DFT results

trigonal Cs2Li2TeSe3 (space group No. 156), 0.5 GPa by WC (remark: doubtful) -> hole conductivity effective mass (directional harmonic mean) 1.537 mₑ
AgAlO2 (space group R-3m) by MACE-MPA-0 (machine-learned potential) -> atomic volume 11 Å3/atom; vs measured: AgAlO2 (P63/mmc): volume 11.09 Å³/atom (diffraction)
wurtzite aluminum antimonide (space group No. 186), (0001) biaxial strain, ε = -1.5% by GGA-PBEsol -> a-axis length 4.284 Å, unit-cell edge length c 7.213 Å, volumetric mass density 4.308 g cm⁻³, average nearest-neighbour interatomic distance 2.644 Å, shortest Al–neighbor distance in the first coordination shell 2.644 Å, maximum first-shell Al–neighbour separation r_max 2.672 Å; vs measured: unstrained AlSb (zincblende, F-43m): density 4.279 g/cm³
monoclinic In3TeSeS (space group No. 8) by PBE+D3(BJ) -> shortest S–neighbor distance in the first coordination shell 2.542 Å, maximum first-shell S–neighbour separation r_max 2.585 Å
trigonal ScGe2SbTe5 (space group No. 156), (0001) biaxial strain, ε = -0.8% by B3LYP (remark: doubtful: the step to a band edge, which was taken from another method's bands, may not hold here) -> theoretical direct gap Eg,dir 1.141 eV
monoclinic Ti2NbVO8 (space group No. 12), 3 GPa by CHGNet 0.3.0 (machine-learned potential) -> atomic volume 11 Å3/atom
zinc-blende cadmium selenide (space group No. 216) by AM05 -> atomic volume 29 Å3/atom; vs measured: CdSe (P63mc): volume 28.05 Å³/atom (diffraction)
trigonal strontium cerate (SrCeO3) (space group No. 156), (0001) biaxial strain, ε = +2.4% by GGA-PBEsol -> theoretical direct gap Eg,dir 1.831 eV
tetragonal Mn3Fe3Sn2 (space group No. 99) by RPBE -> electronic DOS in a window of about ±0.2 eV centered on the Fermi energy 0.639 states/eV per atom, spin polarization P close to the Fermi level 12.55 %, largest atomic spin magnetic moment 2.230 μ_B
tetragonal Rb2PbCdF6 (space group No. 123) by GGA-PBEsol -> hole conductivity effective mass (directional harmonic mean) 0.425 mₑ
rhombohedral Co2Re2O7 (space group No. 166) by r²SCAN -> largest atomic spin magnetic moment 2.730 μ_B
tetragonal Sr3TiO5 (space group No. 140) by rigid-ion Morse (force field) -> Voigt–Reuss–Hill shear modulus 35.57 GPa, E_VRH 89.49 GPa, elastic constant C11 97.14 GPa, elastic constant C12 33.51 GPa, elastic constant C13 46.84 GPa, elastic constant C33 110.3 GPa
Rb2Sn2H5Br (space group P4/mmm) by PET-MAD-S 1.6 (machine-learned potential) (remark: without LO-TO splitting) -> maximum zone-center phonon frequency (no LO-TO splitting) 1129 1/cm
orthorhombic In2Ga2AlSb5 (space group No. 20) by r²SCAN -> hole conductivity effective mass (directional harmonic mean) 0.067 mₑ, energy difference ΔE with respect to the C2 ordered configuration 0.291 meV per atom
monoclinic bismuth titanate (Bi4Ti3O12) (space group No. 12), (001) biaxial strain, ε = +0.8% by GGA-PBE -> hole conductivity effective mass (directional harmonic mean) 1.716 mₑ, E_strained − E_unstrained 0.671 meV per atom, average in-plane stress (tensile positive) 1.251 GPa
orthorhombic AsNbO4 (space group No. 65) by SevenNet-l3i5 (machine-learned potential) -> Voigt–Reuss–Hill shear modulus 72.57 GPa, E_VRH 185.4 GPa